Calculated properties

According to r2SCAN meta-GGA, an atomically thin sheet of SnZrS2Se2 (+0.5% in-plane biaxial strain) has a calculated smallest direct gap of 1.150 eV. According to DFT (PBEsol), cubic B4SbP3 (P-43m) (ε_biax = +3% in the (110) plane) has a calculated smallest direct gap of 0.567 eV. According to DFT-LDA, Ge5Si (Imm2) (-2% uniaxial strain along [100]) has a calculated smallest direct gap of 0.803 eV. Experimentally, AlAs (F-43m) has a smallest direct gap of 3.1 eV. At the GW (G₀W₀@PBEsol) level, wurtzite AlAs (P63mc) shows a calculated smallest direct gap of 2.532 eV. At the BLYP level, Bi2InGaO6 (P-6m2) shows a calculated smallest direct gap of 2.014 eV. According to HSE06 hybrid DFT, a sheet of Ge2PBr (+2.4% biaxial strain in its plane) has a calculated smallest direct gap of 1.771 eV. As measured, AlN (F-43m) has a smallest direct gap of 5.93 eV (film, spectroscopic ellipsometry). At the HSEsol level, hexagonal AlN (P6_3/mmc) (ε_[11-20] = +1.5%, uniaxial) shows a calculated smallest direct gap of 6.395 eV. Experimentally, unstrained HfO2 (monoclinic, P21/c) has a smallest direct gap of 5.61 eV (powder, 300 K, diffuse reflectance). According to HSE06 hybrid DFT, tetragonal HfO2 (P4_2/mnm) (constrained to the VO2 lattice) has a calculated smallest direct gap of 5.664 eV.